First-principles data

ordered GaSb$_{0.75}$As$_{0.25}$ (space group I$\bar{4}$2m, #121); r2SCAN+rVV10; lattice thermal conductivity along a at 300 K by the Boltzmann equation in r2SCAN: 22.94 W/(m K); lattice thermal conductivity along b at 300 K by the Boltzmann equation in r2SCAN: 22.94 W/(m K); lattice thermal conductivity along c at 300 K by the Boltzmann equation in r2SCAN: 19.94 W/(m K); free path beyond which half of the heat is carried at 300 K by the Boltzmann equation in r2SCAN: 255.9 nm; mean lattice thermal conductivity with one isotope of each element at 300 K by the Boltzmann equation in r2SCAN: 22.28 W/(m K); share of the heat-carrying phonons' scattering that is by four-phonon collisions at 300 K by the Boltzmann equation in r2SCAN: 12.0 % [expt.: GaSb0.75As0.25 (alloy, F-43m): thermal conductivity 0.058 W/(cm K), or 5.8 W/(m K) (ceramic, 300 K, total, hot pressed)]
strontium gallium telluride SrGa$_2$Te$_4$ (space group Cccm, #66); r2SCAN+rVV10; lattice thermal conductivity along a at 300 K by the Boltzmann equation in r2SCAN: 2.71 W/(m K); lattice thermal conductivity along b at 300 K by the Boltzmann equation in r2SCAN: 1.43 W/(m K); lattice thermal conductivity along c at 300 K by the Boltzmann equation in r2SCAN: 1.45 W/(m K); free path beyond which half of the heat is carried at 300 K by the Boltzmann equation in r2SCAN: 27.0 nm; mean lattice thermal conductivity with one isotope of each element at 300 K by the Boltzmann equation in r2SCAN: 1.89 W/(m K); share of the heat-carrying phonons' scattering that is by four-phonon collisions at 300 K by the Boltzmann equation in r2SCAN: 7.8 %
AgInTe2 (space group I-42d); r2SCAN+rVV10; lattice thermal conductivity along a at 300 K by the Boltzmann equation in r2SCAN: 1.50 W/(m K); lattice thermal conductivity along b at 300 K by the Boltzmann equation in r2SCAN: 1.50 W/(m K); lattice thermal conductivity along c at 300 K by the Boltzmann equation in r2SCAN: 1.67 W/(m K); free path beyond which half of the heat is carried at 300 K by the Boltzmann equation in r2SCAN: 94.6 nm; mean lattice thermal conductivity with one isotope of each element at 300 K by the Boltzmann equation in r2SCAN: 1.56 W/(m K); share of the heat-carrying phonons' scattering that is by four-phonon collisions at 300 K by the Boltzmann equation in r2SCAN: 35.4 % [expt.: thermal conductivity 2.05 W/(m K) (polycrystal, 295 K, laser flash), thermal conductivity 1.55 W/(m K) (chalcopyrite)]
calcium indium oxide CaIn$_2$O$_4$ (space group Fd$\bar{3}$m, #227); r²SCAN; lattice thermal conductivity along a at 300 K by the Boltzmann equation in r2SCAN: 14.71 W/(m K); lattice thermal conductivity along b at 300 K by the Boltzmann equation in r2SCAN: 14.71 W/(m K); lattice thermal conductivity along c at 300 K by the Boltzmann equation in r2SCAN: 14.71 W/(m K); free path beyond which half of the heat is carried at 300 K by the Boltzmann equation in r2SCAN: 145.3 nm; mean lattice thermal conductivity with one isotope of each element at 300 K by the Boltzmann equation in r2SCAN: 14.77 W/(m K); share of the heat-carrying phonons' scattering that is by four-phonon collisions at 300 K by the Boltzmann equation in r2SCAN: 3.3 %
Ac$_2$GeO$_5$ (space group Pnma, #62); r²SCAN; lattice thermal conductivity along a at 300 K by the Boltzmann equation in r2SCAN: 1.19 W/(m K); lattice thermal conductivity along b at 300 K by the Boltzmann equation in r2SCAN: 1.74 W/(m K); lattice thermal conductivity along c at 300 K by the Boltzmann equation in r2SCAN: 1.10 W/(m K); free path beyond which half of the heat is carried at 300 K by the Boltzmann equation in r2SCAN: 2.7 nm; mean lattice thermal conductivity with one isotope of each element at 300 K by the Boltzmann equation in r2SCAN: 1.35 W/(m K); share of the heat-carrying phonons' scattering that is by four-phonon collisions at 300 K by the Boltzmann equation in r2SCAN: 13.9 %
zinc-blende GeC (space group F-43m); r²SCAN; lattice thermal conductivity along a at 300 K by the Boltzmann equation in r2SCAN: 286.39 W/(m K); lattice thermal conductivity along b at 300 K by the Boltzmann equation in r2SCAN: 286.39 W/(m K); lattice thermal conductivity along c at 300 K by the Boltzmann equation in r2SCAN: 286.39 W/(m K); free path beyond which half of the heat is carried at 300 K by the Boltzmann equation in r2SCAN: 435.4 nm; mean lattice thermal conductivity with one isotope of each element at 300 K by the Boltzmann equation in r2SCAN: 1167.51 W/(m K); share of the heat-carrying phonons' scattering that is by four-phonon collisions at 300 K by the Boltzmann equation in r2SCAN: 2.0 %
Cd$_2$SiO$_4$ (space group Imma, #74); r²SCAN; lattice thermal conductivity along a at 300 K by the Boltzmann equation in r2SCAN: 4.83 W/(m K); lattice thermal conductivity along b at 300 K by the Boltzmann equation in r2SCAN: 3.93 W/(m K); lattice thermal conductivity along c at 300 K by the Boltzmann equation in r2SCAN: 3.20 W/(m K); free path beyond which half of the heat is carried at 300 K by the Boltzmann equation in r2SCAN: 34.8 nm; mean lattice thermal conductivity with one isotope of each element at 300 K by the Boltzmann equation in r2SCAN: 4.02 W/(m K); share of the heat-carrying phonons' scattering that is by four-phonon collisions at 300 K by the Boltzmann equation in r2SCAN: 8.6 %
zinc-blende GaSb; r2SCAN+rVV10; lattice thermal conductivity along a at 300 K by the Boltzmann equation in r2SCAN: 37.93 W/(m K); lattice thermal conductivity along b at 300 K by the Boltzmann equation in r2SCAN: 37.93 W/(m K); lattice thermal conductivity along c at 300 K by the Boltzmann equation in r2SCAN: 37.93 W/(m K); free path beyond which half of the heat is carried at 300 K by the Boltzmann equation in r2SCAN: 482.8 nm; mean lattice thermal conductivity with one isotope of each element at 300 K by the Boltzmann equation in r2SCAN: 38.90 W/(m K); share of the heat-carrying phonons' scattering that is by four-phonon collisions at 300 K by the Boltzmann equation in r2SCAN: 22.0 % [expt.: thermal conductivity 0.35 W/(cm K) (cubic, 298 K)]
Ga$_4$SnSb$_2$Te (space group I$\bar{4}$2m, #121); r2SCAN+rVV10; lattice thermal conductivity along a at 300 K by the Boltzmann equation in r2SCAN: 14.77 W/(m K); lattice thermal conductivity along b at 300 K by the Boltzmann equation in r2SCAN: 14.77 W/(m K); lattice thermal conductivity along c at 300 K by the Boltzmann equation in r2SCAN: 13.46 W/(m K); free path beyond which half of the heat is carried at 300 K by the Boltzmann equation in r2SCAN: 190.9 nm; mean lattice thermal conductivity with one isotope of each element at 300 K by the Boltzmann equation in r2SCAN: 14.59 W/(m K); share of the heat-carrying phonons' scattering that is by four-phonon collisions in r2SCAN with dispersion forces at 300 K: 13.1 %
ordered AgGa$_{0.5}$Al$_{0.5}$S$_2$ (space group I$\bar{4}$, #82); r²SCAN; lattice thermal conductivity along a at 300 K by the Boltzmann equation in r2SCAN: 1.04 W/(m K); lattice thermal conductivity along b at 300 K by the Boltzmann equation in r2SCAN: 1.04 W/(m K); lattice thermal conductivity along c at 300 K by the Boltzmann equation in r2SCAN: 0.82 W/(m K); free path beyond which half of the heat is carried at 300 K by the Boltzmann equation in r2SCAN: 14.6 nm; mean lattice thermal conductivity with one isotope of each element at 300 K by the Boltzmann equation in r2SCAN: 0.97 W/(m K); share of the heat-carrying phonons' scattering that is by four-phonon collisions at 300 K by the Boltzmann equation in r2SCAN: 32.7 %
Li4Ca2MgSi2N6 (space group C2/m); r²SCAN; lattice thermal conductivity along a at 300 K by the Boltzmann equation in r2SCAN: 7.85 W/(m K); lattice thermal conductivity along b at 300 K by the Boltzmann equation in r2SCAN: 6.33 W/(m K); lattice thermal conductivity along c at 300 K by the Boltzmann equation in r2SCAN: 7.68 W/(m K); free path beyond which half of the heat is carried at 300 K by the Boltzmann equation in r2SCAN: 22.3 nm; mean lattice thermal conductivity with one isotope of each element at 300 K by the Boltzmann equation in r2SCAN: 7.51 W/(m K); share of the heat-carrying phonons' scattering that is by four-phonon collisions at 300 K by the Boltzmann equation in r2SCAN: 8.0 %
Mg2SnSiP4 (space group I-4); r²SCAN; lattice thermal conductivity along a at 300 K by the Boltzmann equation in r2SCAN: 17.06 W/(m K); lattice thermal conductivity along b at 300 K by the Boltzmann equation in r2SCAN: 17.06 W/(m K); lattice thermal conductivity along c at 300 K by the Boltzmann equation in r2SCAN: 16.59 W/(m K); free path beyond which half of the heat is carried at 300 K by the Boltzmann equation in r2SCAN: 224.8 nm; mean lattice thermal conductivity with one isotope of each element at 300 K by the Boltzmann equation in r2SCAN: 17.73 W/(m K); share of the heat-carrying phonons' scattering that is by four-phonon collisions at 300 K by the Boltzmann equation in r2SCAN: 6.0 %
CdSiN$_2$ (space group Pna2$_1$, #33); r2SCAN+rVV10; lattice thermal conductivity along a at 300 K by the Boltzmann equation in r2SCAN: 24.83 W/(m K); lattice thermal conductivity along b at 300 K by the Boltzmann equation in r2SCAN: 28.45 W/(m K); lattice thermal conductivity along c at 300 K by the Boltzmann equation in r2SCAN: 29.79 W/(m K); free path beyond which half of the heat is carried at 300 K by the Boltzmann equation in r2SCAN: 435.0 nm; mean lattice thermal conductivity with one isotope of each element at 300 K by the Boltzmann equation in r2SCAN: 28.95 W/(m K); share of the heat-carrying phonons' scattering that is by four-phonon collisions at 300 K by the Boltzmann equation in r2SCAN: 5.6 %
Hg2Ge2AsP3 (space group C2, monoclinic); r²SCAN (remark: without scattering by electrons); lattice thermal conductivity along a at 300 K by the Boltzmann equation in r2SCAN: 1.97 W/(m K); lattice thermal conductivity along b at 300 K by the Boltzmann equation in r2SCAN: 2.01 W/(m K); lattice thermal conductivity along c at 300 K by the Boltzmann equation in r2SCAN: 2.08 W/(m K); mean lattice thermal conductivity with one isotope of each element at 300 K by the Boltzmann equation in r2SCAN: 2.01 W/(m K); lattice thermal conductivity in its best direction at 300 K by the Boltzmann equation in r2SCAN: 2.09 W/(m K)
chalcopyrite AgAlTe$_2$; r2SCAN+rVV10; lattice thermal conductivity along a at 300 K by the Boltzmann equation in r2SCAN: 1.58 W/(m K); lattice thermal conductivity along b at 300 K by the Boltzmann equation in r2SCAN: 1.58 W/(m K); lattice thermal conductivity along c at 300 K by the Boltzmann equation in r2SCAN: 1.43 W/(m K); free path beyond which half of the heat is carried at 300 K by the Boltzmann equation in r2SCAN: 48.0 nm; mean lattice thermal conductivity with one isotope of each element at 300 K by the Boltzmann equation in r2SCAN: 1.53 W/(m K); share of the heat-carrying phonons' scattering that is by four-phonon collisions in r2SCAN with dispersion forces at 300 K: 26 %
AgIn$_3$Sb$_2$Te$_2$ (space group P$\bar{4}$m2, #115); r2SCAN+rVV10 (remark: without scattering by electrons); lattice thermal conductivity along a at 300 K by the Boltzmann equation in r2SCAN: 3.00 W/(m K); lattice thermal conductivity along b at 300 K by the Boltzmann equation in r2SCAN: 3.00 W/(m K); lattice thermal conductivity along c at 300 K by the Boltzmann equation in r2SCAN: 1.90 W/(m K); mean lattice thermal conductivity with one isotope of each element at 300 K by the Boltzmann equation in r2SCAN: 2.64 W/(m K); lattice thermal conductivity in its best direction at 300 K by the Boltzmann equation in r2SCAN: 3.00 W/(m K)